Compound; Space group; Case; expt.; Theory; Remark; Result
BaMgIn₃Ga; P3m1; -; -; optB86b-vdW; -; DOS within ~0.4 eV of E_F 0.512 states/eV per atom
SrPdIn; Pnma; -; -; HSE06 hybrid DFT; -; DOS within ~0.4 eV of E_F 0.430 states/eV per atom
Y₂Ni₂O₅; P4₂/m; -; -; HSE06 hybrid DFT; -; "polycrystalline shear modulus in the Voigt-Reuss-Hill approximation 70.40 GPa; polycrystalline Young's modulus (Hill) 185.8 GPa; C11 276.9 GPa; C12 119.3 GPa; C13 85.94 GPa; C33 419.9 GPa"
Ti₄Pt₄Ge₃Si; R3m; vanadium substituting for Ti (site 1 of 4), 1 out of 12; -; r²SCAN+rVV10; -; "net spin magnetisation per cell 1 Bohr magnetons; largest on-site spin moment 1.336 Bohr magnetons"
Ga₄Al₂P₃Sb₂As; R3; -; -; PET-OMat-S (machine-learned potential); -; mean atomic volume 24.1 Å3/atom
Ir₂AuTe₄; Fd3̄m; Br_{Te} center, 1 out of 32; -; r²SCAN+SOC; -; DOS within ~0.4 eV of E_F 0.300 states/eV per atom
MoVS₂Se₂; P6̄m2; Mo_{Se}⁰ center, 24-site supercell, all Δμ = 0 relative to the elemental phases; -; rVV10; -; defect formation energy 3.51 eV
YFeSi; P4/nmm; Ti_{Y} center, 1 out of 8; -; DFT (PBEsol); -; substitution energy E_sub 0.39 eV
davemaoite (CaSiO₃); Pm3̄m; Pd_{Ca} center, with 25% palladium; -; revTPSS; -; "net spin magnetisation per cell 2 Bohr magnetons; largest on-site spin moment 1.261 Bohr magnetons"
Ba₂CaMoO₆; C2/m; F_{O} center (4-fold site), 1 out of 18; -; HSE06 hybrid DFT; -; "computed largest energy gap near the Fermi level 3.595 eV; computed E_gap (HOMO-LUMO) 0.000 eV"
KCN(0 1 0) surface; Cc; 8.7 Å thin film; -; HSE06 hybrid DFT; -; IP 7.22 eV
FePd2Ni5; I4/mmm; (100) surface, 7.3 Å film; -; r2SCAN meta-GGA; -; electron work function 4.75 eV
Pd₂B; Pnnm; Ni_{Pd} center, with 12.5% nickel; -; HSE12s; -; DOS within ~0.4 eV of E_F 0.209 states/eV per atom
Ba₂YB₂O₆Cl; P2₁/m; Sr_{Y} center, 1 out of 4; -; HSEsol; -; "computed largest energy gap near the Fermi level 5.193 eV; computed E_gap (HOMO-LUMO) 0.227 eV; net spin magnetisation per cell 1 Bohr magnetons; largest on-site spin moment 0.105 Bohr magnetons"
Y₂Au₃Zn₄Al; C222; Cd_{Au} center (8-fold site), 1 out of 9; -; SG4; -; DOS within ~0.4 eV of E_F 0.468 states/eV per atom
IrSF; R3m; Se_{S} center, 1 out of 16; -; SevenNet-l3i5+D3(BJ) (machine-learned potential); -; substitution energy E_sub 0.36 eV
Sc₄NiCu₂Ga(112̄0) surface; R3̄m; 9.1 Å thin film; -; r²SCAN+rVV10; -; electron work function 3.69 eV
SrAgAlGa₅; P4mm; -; -; r2SCAN meta-GGA; -; mean atomic volume 20.4 Å3/atom
CuGeP₂(1 1 0) surface; I4̄2d; 5.6 Å thin film; -; HSE06 hybrid DFT; -; DOS within ~0.2 eV of E_F 0.471 states/eV per atom
CsNaTlBi; R3m; neutral Na vacancy, 32-atom cell; -; HSE06 hybrid DFT; -; "computed largest energy gap near the Fermi level 0.828 eV; computed E_gap (HOMO-LUMO) 0.000 eV"
MgAuIn; -; (110) film, thickness of about 9 Å, with substitution of the outermost Au by Cu; -; HSE06 hybrid DFT; -; electron work function 3.89 eV
Nb₆TaMo₄Ti; Immm; -; -; DFT (PBEsol); -; mean atomic volume 16.6 Å3/atom
CrCuAl2; P4/mmm; neutral Cr vacancy, 32-atom cell; -; r2SCAN meta-GGA; -; "avg. 1NN radial relaxation around the defect (+ outward, − inward) -0.040 Å; max. displacement of host atoms 0.086 Å"
Na₄H₄Cl₅F₃; Cm; -; -; DFT (PBEsol); -; energy of mixing ΔE_mix (reference states: NaHF₂ and NaHCl₂, both in space group Pnnm) 20.07 meV atom⁻¹
cubic AlP; -; Te_{Al} center, with 6.25% tellurium; undoped AlP (F-43m): band gap = 2.45 eV (300 K, indirect absorption edge); DFT (PBEsol); -; "computed largest energy gap near the Fermi level 0.427 eV; computed E_gap (HOMO-LUMO) 0.000 eV"
Ga8P2As3Sb3; Pm; Ge substituting for Ga (site 1 of 8), 1 in 16; -; r2SCAN meta-GGA; -; computed E_gap (HOMO-LUMO) 0.000 eV
InAl₃P₄; R3m; V_{Al}⁰ center (site 1 of 3), periodic cell with 32 atoms; -; HSE06 hybrid DFT; -; "computed largest energy gap near the Fermi level 1.311 eV; computed E_gap (HOMO-LUMO) 0.000 eV"
PbSe₂; I4/mcm; Sb_{Se} center, 1 out of 16; -; HSE06 hybrid DFT; doubtful: it includes the strain energy of another functional's geometry; substitution energy E_sub 1.11 eV
Ni2AuSn4; C2/m; -; -; r2SCAN meta-GGA; -; DOS within ~0.4 eV of E_F 0.355 states/eV per atom
Fe; -; (0001) film, about 8 Å thick; -; PBEsol+DMFT; -; computed energy band gap 0.00 eV
Ca₂Ir₄Ga₃Sn; P4̄m2; Ca_{Ga}⁰ center (4-fold site), periodic cell with 30 atoms; -; DFT-LDA; -; DOS within ~0.4 eV of E_F 0.398 states/eV per atom
Co₅Ga; C2/m; -; -; MACE-MPA-0 (machine-learned potential); -; K_0 175 GPa